Computed values

## orthorhombic Au2GeS4Zn (No. 31)
mTASK results
remark: doubtful
electron effective mass: 0.63 electron masses

## cubic Ni4PdTi (No. 216), ε_[001] = +1.2%, uniaxial
WC results
density of states within about 0.2 eV of the Fermi level: 1.083 states/eV per atom

## Co2NiAl (Fm-3m), -0.8% uniaxial strain along [111]
SCAN results
remark: doubtful
energy relative to the unstrained cell: 1.084 meV/atom
uniaxial stress, positive in tension: -3.224 GPa

## TiB (Pnma), +1.5% uniaxial strain along [100]
r2SCAN results
volume: 10.7 Å³ per atom
measured: unstrained TiB (Pnma): volume 10.67 Å³/atom (diffraction)

## rhombohedral Fe17La2 (No. 166), +2% biaxial strain parallel to (0001)
r2SCAN results
magnetic moment: 2.21 μB per atom

## Ba2AgTl4Al3 (P-4m2)
PET-OMat-S (machine-learned potential) results
elastic constant C44: 12.56 GPa
Poisson's ratio (Hill average): 0.336
longitudinal speed of sound in a polycrystal: 2.679 km/s
transverse speed of sound in a polycrystal: 1.332 km/s
elastic Debye temperature: 145.6 K

## monoclinic C3H6CrN2O6 (No. 11), P = 0.5 GPa
HSE06 results
computed band gap: 2.83 eV

## monoclinic N4Nb2VZr (No. 10), alternating spin-up and spin-down (010) planes
HSE06 results
largest spin moment on one atom: 2.203 μB

## monoclinic BaHNSr (No. 8), +1% biaxial strain parallel to (010)
r2SCAN results
volume: 21.6 Å³ per atom

## InCdTiCl6 (P312)
r2SCAN results
magnetic moment: 0.11 μB per atom

## IrSe2 (Pa-3)
LDA results
volume: 18.3 Å³ per atom
measured: IrSe2 (Pnma): volume 19.35 Å³/atom (diffraction)

## trigonal Ag2NaRbTe2 (No. 164)
HSE06 results
volume: 30.3 Å³ per atom

## trigonal O8SnW2 (No. 164)
rev-vdW-DF2 results
formation energy: -2.04 eV per atom

## monoclinic ordered Sr0.5Ca0.5N2 (No. 5)
optB88-vdW results
density of states within about 0.2 eV of the Fermi level: 0.453 states/eV per atom

## CaCu3PdZn2 (Fmm2), -1.6% biaxial strain in the (001) plane
vdW-DF results
remark: doubtful
density of states within about 0.2 eV of the Fermi level: 0.333 states/eV per atom

## rhombohedral Be4MgSSe4 (No. 160)
GW (G₀W₀@r2SCAN) results
computed smallest direct gap: 4.407 eV